## As4S5 [P21/m], (012) surface
r²SCAN+rVV10 results
surface energy: 0.19 J/m2

## Fe4Al3Si [P4/mmm], no spin
r2SCAN results
formation energy: -0.16 eV/atom

## orthorhombic perovskite PrInO3
HSE06 results
remark: 4f levels left out
computed band gap: 4.28 eV

## gamma-Na2BeF4 [No. 62]
the RPA on formation and cohesion (on r²SCAN's orbitals) results
cohesive energy by the RPA: 4.41 eV per atom
formation energy by the RPA: -3.25 eV per atom

## monoclinic NaNiO2
spin-polarised G₀W₀@HSE06 results
margin from the conduction edge up to the lowest empty d level by G0W0 from HSE06: 0.00 eV

## β-GaO(OH)
r²SCAN+rVV10 results
bulk modulus: 163 GPa

## YMn2Si2 [I4/mmm], double counting: fixed, kelvin: 600
r²SCAN+DMFT at 600 K with a fixed double counting results
magnetic ions' share of the states at the poorer edge of the gap by DMFT, taken as 0 if there is no gap or a wide band sets it: 0.00 %

## Cs2TlYBr6 [No. 225]
HSE06 results
computed least direct gap: 4.40 eV

## Pr2CoC [No. 71]
r2SCAN results
formation energy: -0.16 eV/atom

## boron subarsenide (B6As)
r2SCAN results
bulk modulus: 191 GPa
experiment: bulk modulus = 150 GPa (powder, 300 K, synchrotron X-ray diffraction in a diamond anvil cell)

## SmRhSn [No. 189]
r2SCAN results
formation energy: -0.94 eV/atom

## Hf4CN3 [No. 166]
r2SCAN results
density: 13.48 g/cm³
energy above competing phases: 23 meV/atom
cohesive energy: 7.65 eV/atom
states at Fermi level: 0.26 per eV per atom